First-principles data

## Ca3AlSb3 (Pnma), (100) surface
r2SCAN results
surface energy: 0.46 J/m2

## Tl₂SnS₃ (Cmcm, orthorhombic)
r2SCAN results
volume: 28.3 Å³/atom
experimental value: Tl2SnS3 (C2/m): volume = 27.15 Å³/atom (diffraction)